Computed values

r2SCANh+D4 run on Cl₄Pa (I4₁/amd), at the lattice parameters of PaBr₄ finished: theoretical band gap = 2.10 eV
GW (G0W0 from PBE) run on AlN, -4.5% [112̄0] uniaxial strain, lateral dimensions fixed finished: theoretical band gap = 6.07 eV [lab value: unstrained AlN (2H, P63mc): band gap 6.2 eV (300 K)]
PBE run on O₈RbRu₄ (I4/m), +2.4% equibiaxial strain in (001) finished: theoretical band gap = 0.00 eV
MS2 run on AsBa₂O₆Ta (P4/mmm) finished: theoretical band gap = 0.00 eV
LDA run on hexagonal BN, +2.4% equibiaxial strain in (0001) finished: theoretical band gap = 3.23 eV [lab value: unstrained BN (hexagonal, P63/mmc): band gap 6.4 eV (approximate)]
PBE+D3(BJ) run on Br₂LaN₂V (Pmm2) finished: theoretical band gap = 0.00 eV
PBEsol run on Ge₉Si (R3m) (remark: doubtful: the gap is so narrow that the bands may be crossed or inverted) finished: theoretical band gap = 0.13 eV
PBE run on GeSSnTe (P4/mmm), external pressure of 1 GPa finished: theoretical band gap = 0.00 eV
HSE06 run on PdPtS₂Se₂, two-dimensional structure finished: theoretical band gap = 2.03 eV
PBEsol run on La₂PbS₄ (I4̄2d), -0.8% equibiaxial strain in (110) finished: theoretical band gap = 2.09 eV
rSCAN run on MnFeCo2Ni4 (Pmm2), +1% uniaxial strain along [001] finished: theoretical band gap = 0.00 eV
PBE0@PBE run on AlGa₂P₃ (P3m1), +1.2% equibiaxial strain in (0001) finished: theoretical band gap = 2.80 eV
rVV10 run on CdCu₂O₄Si (P3̄m1) finished: theoretical band gap = 0.00 eV
PBEsol+D3 run on AlBN₂ (P3̄m1), external pressure of 6 GPa finished: theoretical band gap = 1.30 eV
PBE0@PBE run on sinoite (N₂OSi₂), [100] axis strained uniaxially by +2% finished: theoretical band gap = 7.16 eV
revPBE run on CuAu-I ordered As₂GaIn (P4̄m2), -1.5% equibiaxial strain in (001) finished: theoretical band gap = 0.00 eV [lab value: Ga0.5In0.5As (alloy, F-43m): band gap 0.72 eV (polycrystal, 300 K, direct, n = 5e16 to 2.5e18 cm-3, photoconductivity)]
PBE run on Al₄Ni₃ (C2/m), [100] axis strained uniaxially by -2.4% finished: theoretical band gap = 0.00 eV
r2SCAN run on C15 MgZn₂ (Fd3̄m), -1% equibiaxial strain in (001) finished: theoretical band gap = 0.00 eV [lab value: unstrained MgZn2 (P63/mmc): band gap 0 eV (metallic, no gap)]
PBEsol run on CrN₆NbTi₄ (P3̄m1), [0001] axis strained uniaxially by -0.5% finished: theoretical band gap = 0.00 eV
MS2 run on GaLiO₂ (P4/mmm) finished: theoretical band gap = 1.34 eV [lab value: GaLiO2 (Pna21): band gap 5.6 eV (powder, optical band gap)]
PBE run on LaSbIn2O6 (P-3m1) finished: theoretical band gap = 0.86 eV
PBEsol run on BaO₈PbW₂ (I4̄) finished: theoretical band gap = 3.60 eV
revPBE run on Br₂K₅N (P4/mmm) finished: theoretical band gap = 0.00 eV
PBEsol run on HfGe4SiN8 (C2/m) finished: theoretical band gap = 0.83 eV
LAK run on Al₅As₃PSb (Cm) finished: theoretical band gap = 1.56 eV
PBE run on hexagonal Cu₅Gd finished: theoretical band gap = 0.00 eV
PBE+U run on Cu₂GaInO₄ (P3̄m1) finished: theoretical band gap = 0.72 eV
TPSS run on Si₄TiZr (C2/m), +1% equibiaxial strain in (010) finished: theoretical band gap = 0.00 eV
PBEsol0 run on Al₂SSe (P6̄m2), -0.8% equibiaxial strain in (0001) finished: theoretical band gap = 2.69 eV
GW (G0W0 from PBE) run on AlGaO₆Sc₂ (R3) finished: theoretical band gap = 6.72 eV
PBE run on RuCo2NiSi8 (C2/m), +1% biaxial strain in the (010) plane, other dimensions held finished: theoretical band gap = 0.00 eV
r2SCAN run on PW₃ (I4̄2m) finished: theoretical band gap = 0.00 eV [lab value: PW3 (I-4): band gap 0 eV (a metal, no gap)]